{"formula": "B1 strontium sulfide", "case": "+0.75% (001) biaxial strain", "xc": "PBE+D3(BJ)", "mean atomic volume [Å³ per atom]": 27.2, "measured": "unstrained SrS (Fm-3m): volume = 27.26 Å³/atom (diffraction)"}
{"formula": "HgNa₂O₂", "sg": "I4/mmm", "xc": "rev-vdW-DF2", "mean atomic volume [Å³ per atom]": 15.6, "measured": "volume = 15.49 Å³/atom (diffraction)"}
{"formula": "δ-Al₃Pd₂", "sg": "P-3m1", "xc": "LDA", "mean atomic volume [Å³ per atom]": 15.4}
{"formula": "anti-CdCl2-type Cs2O", "sg": "R-3m", "case": "at 3 GPa", "xc": "PBEsol", "mean atomic volume [Å³ per atom]": 28.0, "measured": "Cs2O (R-3m) at ambient pressure: volume = 33.10 Å³/atom (diffraction)"}
{"formula": "Mg₂O₃Zn", "sg": "P-3m1", "xc": "PBEsol", "mean atomic volume [Å³ per atom]": 9.5}
{"formula": "NVZr", "sg": "P4/nmm", "xc": "PET-OMAD-S (machine-learned potential)", "mean atomic volume [Å³ per atom]": 12.5}
{"formula": "CdHf₂", "sg": "I4/mmm", "xc": "PET-OMAD-S (machine-learned potential)", "mean atomic volume [Å³ per atom]": 20.9}
{"formula": "rutile-type osmium dioxide", "xc": "PBE", "mean atomic volume [Å³ per atom]": 10.8, "measured": "volume = 10.75 Å³/atom (diffraction)"}
{"formula": "3C-SiC", "sg": "F-43m", "case": "at 6 GPa", "xc": "PBE", "mean atomic volume [Å³ per atom]": 10.2, "measured": "SiC (F-43m) at ambient pressure: volume = 10.35 Å³/atom (diffraction)"}
{"formula": "B2 MgAg", "sg": "Pm-3m", "case": "+1.6% biaxial strain in the (110) plane", "xc": "optB88-vdW", "mean atomic volume [Å³ per atom]": 18.7, "measured": "unstrained MgAg (Pm-3m): volume = 18.00 Å³/atom (diffraction)"}
{"formula": "Ag₅Sr", "sg": "P6/mmm", "xc": "PBE", "mean atomic volume [Å³ per atom]": 22.3, "measured": "volume = 21.47 Å³/atom (diffraction)"}
{"formula": "fergusonite LaNbO4", "sg": "C2/c", "xc": "PBEsol", "mean atomic volume [Å³ per atom]": 13.5, "measured": "volume = 13.95 Å³/atom (diffraction)"}
{"formula": "Ru3OsSi4", "sg": "Im-3m", "xc": "LDA", "mean atomic volume [Å³ per atom]": 12.2}
{"formula": "Zn2C", "sg": "Fm-3m", "xc": "PBE+D3(BJ)", "mean atomic volume [Å³ per atom]": 11.3}
{"formula": "Si₂TaTi", "sg": "R-3m", "xc": "r2SCAN", "mean atomic volume [Å³ per atom]": 16.6}
{"formula": "CuI", "sg": "Cmcm", "xc": "revTPSS", "mean atomic volume [Å³ per atom]": 23.3, "measured": "CuI (F-43m): volume = 29.08 Å³/atom (diffraction)"}
{"formula": "Ti2CS", "sg": "P63/mmc", "xc": "PET-OMat-S (machine-learned potential)", "mean atomic volume [Å³ per atom]": 12.5, "measured": "volume = 12.49 Å³/atom (diffraction)"}
{"formula": "BaAlGeH", "sg": "P3m1", "case": "+0.8% uniaxial strain along [0001]", "xc": "PBEsol", "mean atomic volume [Å³ per atom]": 20.8, "measured": "unstrained BaAlGeH (P3m1): volume = 21.32 Å³/atom (300 K, diffraction)"}
{"formula": "α-magnesium hydride", "case": "under an applied pressure of 2.5 GPa", "xc": "rev-vdW-DF2", "mean atomic volume [Å³ per atom]": 9.9, "measured": "MgH2 (P42/mnm) at ambient pressure: volume = 10.27 Å³/atom (diffraction)"}
{"formula": "rock-salt barium selenide", "case": "under an applied pressure of 4 GPa", "xc": "rev-vdW-DF2", "mean atomic volume [Å³ per atom]": 33.0, "measured": "BaSe (Fm-3m) at ambient pressure: volume = 35.94 Å³/atom (diffraction)"}
{"formula": "monteponite (cadmium oxide)", "xc": "PBE", "mean atomic volume [Å³ per atom]": 13.5, "measured": "volume = 12.95 Å³/atom (diffraction)"}
{"formula": "B2 MoW", "xc": "LAK", "mean atomic volume [Å³ per atom]": 16.4}
{"formula": "TlBiS2", "sg": "R-3m", "xc": "PBEsol", "mean atomic volume [Å³ per atom]": 26.1, "measured": "volume = 26.59 Å³/atom (295 K, diffraction)"}
{"formula": "zinc-blende aluminum phosphide", "sg": "F-43m", "xc": "GFN1-xTB (tight binding)", "mean atomic volume [Å³ per atom]": 21.5}
{"formula": "TaNbMo2", "sg": "Fm-3m", "xc": "PBE", "mean atomic volume [Å³ per atom]": 16.9}
{"formula": "Al₃PSb₂", "sg": "P3m1", "xc": "PET-OMAD-S (machine-learned potential)", "mean atomic volume [Å³ per atom]": 26.0}
{"formula": "smithsonite (ZnCO3)", "sg": "R-3c", "xc": "PBEsol", "mean atomic volume [Å³ per atom]": 9.3, "measured": "volume = 9.39 Å³/atom (diffraction)"}
{"formula": "gallium arsenide", "xc": "PET-MAD-S 1.6 (machine-learned potential)", "mean atomic volume [Å³ per atom]": 22.8, "measured": "volume = 22.59 Å³/atom (diffraction)"}
{"formula": "B2 cobalt aluminide", "xc": "LDA", "mean atomic volume [Å³ per atom]": 11.0}
{"formula": "rock-salt zirconium nitride", "sg": "Fm-3m", "case": "under an applied pressure of 4 GPa", "xc": "r2SCAN", "mean atomic volume [Å³ per atom]": 11.9, "measured": "ZrN (Fm-3m) at ambient pressure: volume = 11.99 Å³/atom (diffraction)"}
{"formula": "zinc telluride", "case": "-1.5% (001) biaxial strain", "xc": "Stillinger-Weber (force field)", "mean atomic volume [Å³ per atom]": 28.0, "measured": "unstrained ZnTe (F-43m): volume = 28.08 Å³/atom (diffraction)"}
{"formula": "Al₃CuNi", "sg": "P3m1", "xc": "LDA", "mean atomic volume [Å³ per atom]": 13.6}